Simulation summary

compound  space group  system  theory  remark  highest-frequency Γ mode without LO–TO splitting [cm-1]  lab value
SnBiSbTe₄  -  sheet, +1.5% equibiaxial in-plane strain  PET-OMAD-S (machine-learned potential)  without LO-TO splitting  154  -
InAlSb₂  P3m1, no. 156  +1% isotropic strain within the (0001) plane  r²SCAN  without LO-TO splitting  306  -
fergusonite YNbO₄  -  under uniaxial strain of +2.25% in the [001] direction  PBEsol  without LO-TO splitting  788  unstrained YNbO4 (M fergusonite (monoclinic), C2/c): highest zone-centre phonon = 815 cm⁻¹ (powder, Raman-active modes only, Raman spectroscopy)
Li₂BaI₄  P4̄2m, no. 111  -  PBE  without LO-TO splitting  277  -
3R-MoS₂  R3m, no. 160  -  PET-OMat-S+D3(BJ) (machine-learned potential)  without LO-TO splitting  452  MoS2 (P63/mmc): highest zone-centre phonon = 470 cm⁻¹ (300 K, infrared reflectivity)
SnSi3O8  R3m  -  rigid-ion Morse (force field)  without LO-TO splitting  1134  -
Ge-I  -  -  SevenNet-l3i5 (machine-learned potential)  without LO-TO splitting  224  highest zone-centre phonon = 300 cm⁻¹ (at room temperature, by Raman spectroscopy, on intrinsic Ge)
BaSrSb4O12  P2/m  -  MACE-MPA-0 (machine-learned potential)  without LO-TO splitting  664  -